First-principles data

Calculations on Zn2Cd2Te3Se [C2, no. 5] with HSE06 yield a κph(300 K) along a from HSE06 Boltzmann transport calculations of 5.21 W m-1 K-1, a κ_lat along the b axis at 300 K from the phonon Boltzmann equation in HSE06 of 5.34 W m-1 K-1, a c-axis lattice thermal conductivity at 300 K from the Boltzmann transport equation with HSE06 of 5.43 W m-1 K-1, a Λ50 at 300 K (phonon BTE, HSE06) of 121.5 nm, an orientation-averaged phonon thermal conductivity at 300 K excluding phonon-isotope scattering (BTE with the HSE06 hybrid functional) of 5.45 W m-1 K-1 and a fractional four-phonon scattering rate Γ4/Γ_tot of heat-carrying phonons at 300 K from the HSE06 Boltzmann transport equation (BTE) of 16.0 %. With HSE06, we obtain for GaInCu2Te4 [I-4, no. 82] a κph(300 K) along a from HSE06 Boltzmann transport calculations of 7.07 W m-1 K-1, a κ_lat along the b axis at 300 K from the phonon Boltzmann equation in HSE06 of 7.07 W m-1 K-1, a c-axis lattice thermal conductivity at 300 K from the Boltzmann transport equation with HSE06 of 7.07 W m-1 K-1, a Λ50 at 300 K (phonon BTE, HSE06) of 133.2 nm, an orientation-averaged phonon thermal conductivity at 300 K excluding phonon-isotope scattering (BTE with the HSE06 hybrid functional) of 7.16 W m-1 K-1 and a fractional four-phonon scattering rate Γ4/Γ_tot of heat-carrying phonons at 300 K from the HSE06 Boltzmann transport equation (BTE) of 14.8 %. Calculations on Ti3PbO7 [P21/m, no. 11] with HSE06 yield a κph(300 K) along a from HSE06 Boltzmann transport calculations of 2.26 W m-1 K-1, a κ_lat along the b axis at 300 K from the phonon Boltzmann equation in HSE06 of 3.87 W m-1 K-1, a c-axis lattice thermal conductivity at 300 K from the Boltzmann transport equation with HSE06 of 1.67 W m-1 K-1, a Λ50 at 300 K (phonon BTE, HSE06) of 4.3 nm, an orientation-averaged phonon thermal conductivity at 300 K excluding phonon-isotope scattering (BTE with the HSE06 hybrid functional) of 2.60 W m-1 K-1 and a fractional four-phonon scattering rate Γ4/Γ_tot of heat-carrying phonons at 300 K from the HSE06 Boltzmann transport equation (BTE) of 13.6 %. Calculations on Ca6TeS5 [C2/m, no. 12] with HSE06 yield a κph(300 K) along a from HSE06 Boltzmann transport calculations of 4.57 W m-1 K-1, a κ_lat along the b axis at 300 K from the phonon Boltzmann equation in HSE06 of 4.40 W m-1 K-1, a c-axis lattice thermal conductivity at 300 K from the Boltzmann transport equation with HSE06 of 5.05 W m-1 K-1, a Λ50 at 300 K (phonon BTE, HSE06) of 43.2 nm, an orientation-averaged phonon thermal conductivity at 300 K excluding phonon-isotope scattering (BTE with the HSE06 hybrid functional) of 4.70 W m-1 K-1 and a fractional four-phonon scattering rate Γ4/Γ_tot of heat-carrying phonons at 300 K from the HSE06 Boltzmann transport equation (BTE) of 8.4 %. Calculations on InVO4 [Cmcm] with HSE06 yield a κph(300 K) along a from HSE06 Boltzmann transport calculations of 14.01 W m-1 K-1, a κ_lat along the b axis at 300 K from the phonon Boltzmann equation in HSE06 of 9.65 W m-1 K-1, a c-axis lattice thermal conductivity at 300 K from the Boltzmann transport equation with HSE06 of 10.35 W m-1 K-1, a Λ50 at 300 K (phonon BTE, HSE06) of 76.4 nm, an orientation-averaged phonon thermal conductivity at 300 K excluding phonon-isotope scattering (BTE with the HSE06 hybrid functional) of 11.35 W m-1 K-1 and a fractional four-phonon scattering rate Γ4/Γ_tot of heat-carrying phonons at 300 K from the HSE06 Boltzmann transport equation (BTE) of 5.9 %. Calculations on Sc2O2S [P-3m1] with HSE06 yield a κph(300 K) along a from HSE06 Boltzmann transport calculations of 15.99 W m-1 K-1, a κ_lat along the b axis at 300 K from the phonon Boltzmann equation in HSE06 of 15.99 W m-1 K-1, a c-axis lattice thermal conductivity at 300 K from the Boltzmann transport equation with HSE06 of 10.95 W m-1 K-1, a Λ50 at 300 K (phonon BTE, HSE06) of 22.5 nm, an orientation-averaged phonon thermal conductivity at 300 K excluding phonon-isotope scattering (BTE with the HSE06 hybrid functional) of 14.41 W m-1 K-1 and a HSE06 four-phonon scattering fraction for heat-carrying modes at 300 K of 5 %. With HSE06, we obtain for BeZnSe2 [I-42d, no. 122] a κph(300 K) along a from HSE06 Boltzmann transport calculations of 17.83 W m-1 K-1, a κ_lat along the b axis at 300 K from the phonon Boltzmann equation in HSE06 of 17.83 W m-1 K-1, a c-axis lattice thermal conductivity at 300 K from the Boltzmann transport equation with HSE06 of 18.15 W m-1 K-1, a Λ50 at 300 K (phonon BTE, HSE06) of 172.4 nm, an orientation-averaged phonon thermal conductivity at 300 K excluding phonon-isotope scattering (BTE with the HSE06 hybrid functional) of 19.22 W m-1 K-1 and a fractional four-phonon scattering rate Γ4/Γ_tot of heat-carrying phonons at 300 K from the HSE06 Boltzmann transport equation (BTE) of 8.0 %. Calculations on Cr3BO6 [Pnma] with HSE06 (remark: without scattering by spins) yield a κph(300 K) along a from HSE06 Boltzmann transport calculations of 32.03 W m-1 K-1, a κ_lat along the b axis at 300 K from the phonon Boltzmann equation in HSE06 of 33.76 W m-1 K-1, a c-axis lattice thermal conductivity at 300 K from the Boltzmann transport equation with HSE06 of 34.75 W m-1 K-1, an orientation-averaged phonon thermal conductivity at 300 K excluding phonon-isotope scattering (BTE with the HSE06 hybrid functional) of 34.11 W m-1 K-1 and a κL along the highest-κL direction (BTE, HSE06, 300 K) of 34.75 W m-1 K-1. With HSE06, we obtain for SnLa2Te [C2/c, no. 15] (remark: without scattering by electrons; metallic, and in good metals electrons carry most of the heat; the lattice part leaves out scattering by electrons, so may be too high) a κph(300 K) along a from HSE06 Boltzmann transport calculations of 13.87 W m-1 K-1, a κ_lat along the b axis at 300 K from the phonon Boltzmann equation in HSE06 of 12.14 W m-1 K-1, a c-axis lattice thermal conductivity at 300 K from the Boltzmann transport equation with HSE06 of 13.94 W m-1 K-1, an orientation-averaged phonon thermal conductivity at 300 K excluding phonon-isotope scattering (BTE with the HSE06 hybrid functional) of 13.69 W m-1 K-1 and a κL along the highest-κL direction (BTE, HSE06, 300 K) of 14.04 W m-1 K-1. With HSE06, we obtain for Hf7Ba2O16 [R-3, no. 148] a κph(300 K) along a from HSE06 Boltzmann transport calculations of 3.99 W m-1 K-1, a κ_lat along the b axis at 300 K from the phonon Boltzmann equation in HSE06 of 3.99 W m-1 K-1, a c-axis lattice thermal conductivity at 300 K from the Boltzmann transport equation with HSE06 of 5.89 W m-1 K-1, a Λ50 at 300 K (phonon BTE, HSE06) of 30.4 nm, an orientation-averaged phonon thermal conductivity at 300 K excluding phonon-isotope scattering (BTE with the HSE06 hybrid functional) of 4.63 W m-1 K-1 and a fractional four-phonon scattering rate Γ4/Γ_tot of heat-carrying phonons at 300 K from the HSE06 Boltzmann transport equation (BTE) of 7.5 %. Calculations on Ni2SiO4 [Fd-3m] with HSE06 (remark: without scattering by spins) yield a κph(300 K) along a from HSE06 Boltzmann transport calculations of 26.12 W m-1 K-1, a κ_lat along the b axis at 300 K from the phonon Boltzmann equation in HSE06 of 26.12 W m-1 K-1, a c-axis lattice thermal conductivity at 300 K from the Boltzmann transport equation with HSE06 of 26.12 W m-1 K-1, an orientation-averaged phonon thermal conductivity at 300 K excluding phonon-isotope scattering (BTE with the HSE06 hybrid functional) of 26.76 W m-1 K-1 and a κL along the highest-κL direction (BTE, HSE06, 300 K) of 26.12 W m-1 K-1. Experimentally, ScBO3 (R-3c) has a thermal conductivity of 23 W/(m K) (along c, 300 K, absolute steady-state longitudinal heat flow). With HSE06, we obtain for calcite-type scandium borate a κph(300 K) along a from HSE06 Boltzmann transport calculations of 18.81 W m-1 K-1, a κ_lat along the b axis at 300 K from the phonon Boltzmann equation in HSE06 of 18.81 W m-1 K-1, a c-axis lattice thermal conductivity at 300 K from the Boltzmann transport equation with HSE06 of 17.74 W m-1 K-1, a Λ50 at 300 K (phonon BTE, HSE06) of 31.9 nm, an orientation-averaged phonon thermal conductivity at 300 K excluding phonon-isotope scattering (BTE with the HSE06 hybrid functional) of 18.66 W m-1 K-1 and a fractional four-phonon scattering rate Γ4/Γ_tot of heat-carrying phonons at 300 K from the HSE06 Boltzmann transport equation (BTE) of 5.0 %. Calculations on MgZn3Se4 [P-43m] with HSE06 yield a κph(300 K) along a from HSE06 Boltzmann transport calculations of 13.05 W m-1 K-1, a κ_lat along the b axis at 300 K from the phonon Boltzmann equation in HSE06 of 13.05 W m-1 K-1, a c-axis lattice thermal conductivity at 300 K from the Boltzmann transport equation with HSE06 of 13.05 W m-1 K-1, a Λ50 at 300 K (phonon BTE, HSE06) of 101.8 nm, an orientation-averaged phonon thermal conductivity at 300 K excluding phonon-isotope scattering (BTE with the HSE06 hybrid functional) of 13.75 W m-1 K-1 and a fractional four-phonon scattering rate Γ4/Γ_tot of heat-carrying phonons at 300 K from the HSE06 Boltzmann transport equation (BTE) of 15.0 %. With HSE06, we obtain for SnLaCa2N [P4/mmm, no. 123] (remark: without scattering by electrons; metallic, and in good metals electrons carry most of the heat; the lattice part leaves out scattering by electrons, so may be too high) a κph(300 K) along a from HSE06 Boltzmann transport calculations of 2.74 W m-1 K-1, a κ_lat along the b axis at 300 K from the phonon Boltzmann equation in HSE06 of 2.74 W m-1 K-1, a c-axis lattice thermal conductivity at 300 K from the Boltzmann transport equation with HSE06 of 2.90 W m-1 K-1, an orientation-averaged phonon thermal conductivity at 300 K excluding phonon-isotope scattering (BTE with the HSE06 hybrid functional) of 2.83 W m-1 K-1 and a κL along the highest-κL direction (BTE, HSE06, 300 K) of 2.90 W m-1 K-1.